{"formula": "Ta4NiIr7", "sg": "C2/m, no. 12", "case": "+2% biaxial strain in the (001) plane, other dimensions held", "xc": "PET-OMat-S (machine-learned potential)", "lowest optical phonon frequency at Γ (imaginary shown as negative) [cm-1]": 36.23}
{"formula": "Cd2ZnF6", "sg": "P-3m1", "xc": "mBEEF", "electron effective mass m* [m_e]": 0.38}
{"formula": "YZrAu2Ge2", "sg": "P3m1, no. 156", "xc": "r²SCAN", "remark": "doubtful: it relaxed to a cell whose proportions differ from the given one's by over 8%", "E_f [eV/atom]": -0.7}
{"formula": "SrRuIrGa2", "sg": "I-4m2, no. 119", "xc": "GGA-PBEsol", "cell volume per atom [A^3/atom]": 19}
{"formula": "Ca4N2HCl", "sg": "R-3m, no. 166", "xc": "PET-MAD-S 1.6 (machine-learned potential)", "B_0 [GPa]": 47}
{"formula": "CdZn3Hg2S5Se", "sg": "Cm, no. 8", "case": "on the lattice of MgZn3Hg2S5Se", "xc": "GGA-PBEsol", "calculated energy gap [eV]": 0.4}
{"formula": "ZrIrSb", "sg": "F-43m, no. 216", "case": "-3.6% biaxial strain in the (001) plane, other dimensions held", "xc": "HSE", "calculated energy gap [eV]": 2.1, "expt.": "unstrained ZrIrSb (F-43m): optical gap = 1.9 eV (diffuse reflectance)"}
{"formula": "ZrCuAl", "sg": "P63/mmc, no. 194", "case": "on the lattice of TiCuAl", "xc": "HSE", "mean density of states in a window of roughly ±0.2 eV centred on E_F [states/eV per atom]": 0.606}
{"formula": "LiMgTlO3", "sg": "Imm2, no. 44", "xc": "r²SCAN", "electron effective mass m* [m_e]": 0.27}
{"formula": "Ag2VPO6", "sg": "C2/m, no. 12", "case": "-1% biaxial strain in the (010) plane", "xc": "GGA-PBEsol", "cell volume per atom [A^3/atom]": 12, "expt.": "unstrained Ag2VPO6 (C2/m): volume = 12.33 Å³/atom (diffraction)"}
{"formula": "YScW10", "sg": "C2/m, no. 12", "xc": "r²SCAN", "E_f [eV/atom]": 0.2}
{"formula": "Pt8NiPd", "sg": "P4/m, no. 83", "case": "+1.6% biaxial strain in the (001) plane, other dimensions held", "xc": "HSE", "total magnetic moment per atom [μ_B/atom]": 0.6}
{"formula": "CsScS2", "sg": "R-3m", "xc": "PBEsol on HSE06 bands+SOC", "one-third of the trace of the electron mobility tensor at 300 K [cm² V⁻¹ s⁻¹]": 45.87, "basal-plane electron mobility at 300 K [cm² V⁻¹ s⁻¹]": 50.34, "c-axis electron mobility μ_n (300 K) [cm² V⁻¹ s⁻¹]": 36.93}
{"formula": "MgAg2SiS4", "sg": "I-42m", "xc": "r²SCAN", "density [g/cm^3]": 3.793, "mean distance to the closest neighbouring atom [Å]": 2.283, "a [Å]": 5.468, "lattice parameter c [Å]": 11.61, "average Si-site bond length (4 nearest neighbors) [Å]": 2.139}
{"formula": "In2GaPSb2", "sg": "P-4m2, no. 115", "xc": "r²SCAN", "density [g/cm^3]": 5.333, "mean distance to the closest neighbouring atom [Å]": 2.643, "a [Å]": 4.378, "lattice parameter c [Å]": 18.65, "average P-site bond length (4 nearest neighbors) [Å]": 2.606}
{"formula": "K2CdGeTe4", "sg": "I-4, no. 82", "xc": "SevenNet-0+D3(BJ) (machine-learned potential)", "remark": "doubtful: it relaxed to a cell whose proportions differ from the given one's by over 8%", "cell volume per atom [A^3/atom]": 34}